HgCd2S3 (I-4m2) by revPBE0 -> theoretical direct band gap 2.175 eV
cubic KTaO3 by DFT-PBEsol -> mean high-frequency relative permittivity 5.553, polarization-averaged long-wavelength refractive index 2.356, Δn (ne − no) 0.000; vs lab value: electronic permittivity 4.592, refractive index 2.2256 (single crystal, at 633 nm, refractive index at 1539 nm)
CdAl2SeTe3 (P1), cell parameters taken from ZnAl2SeTe3 by DFT-PBEsol -> mean nearest-neighbour distance 2.520 Å, average Cd-site bond length (4 nearest neighbors) 2.731 Å
KF2H (P63/mmc) by DFT-r2SCAN -> low-frequency dielectric constant 5.0
B7P3As2Sb2 (R3m) by DFT-r2SCAN -> me* 0.32 m_0
AuSnBi (F-43m) by PET-OMat-S (machine-learned potential) -> bulk elastic modulus 70 GPa
CaMgBiH (P4/nmm) by DFT-HSE06 -> bulk elastic modulus 39 GPa
Ti3Mo2Ge3C8 (P3m1), on the lattice of Ti3Mo2Si3C8 by DFT-r2SCAN (remark: without LO-TO splitting) -> highest optical phonon frequency at Γ 772 cm-1
YScCS (P-3m1) by BEEF-vdW -> atomic volume 17.4 Å³ per atom
MgCd2WO6 (R3) by DFT-PBEsol (remark: without LO-TO splitting) -> highest optical phonon frequency at Γ 798 cm-1
TiSn (P6/mmm) by PET-OMat-S (machine-learned potential) -> formation energy from the elements -0.25 eV per atom
In2GaTeSe2 (P3m1), -1.6% uniaxial strain parallel to [11-20] by r²SCAN+D3(BJ) -> average Poisson strain 0.416 %
TiGaAl (P4/nmm), cell parameters taken from HfGaAl by r²SCAN-L -> DOS near EF (about ±0.2 eV) 0.586 states/eV per atom
Zr2V3Cr (R-3m) by MACE-MPA-0 (machine-learned potential) (remark: doubtful: it relaxed to a cell whose proportions differ from the given one's by over 8%; without LO-TO splitting) -> highest optical phonon frequency at Γ 186 cm-1
ScTaO4 (I-4m2), -2.25% [001] uniaxial strain, lateral dimensions fixed by PET-OMAD-S (machine-learned potential) (remark: without LO-TO splitting) -> highest optical phonon frequency at Γ 678 cm-1
SrIn2P2 (R-3m) by DFT-PBEsol -> formation energy from the elements -0.62 eV per atom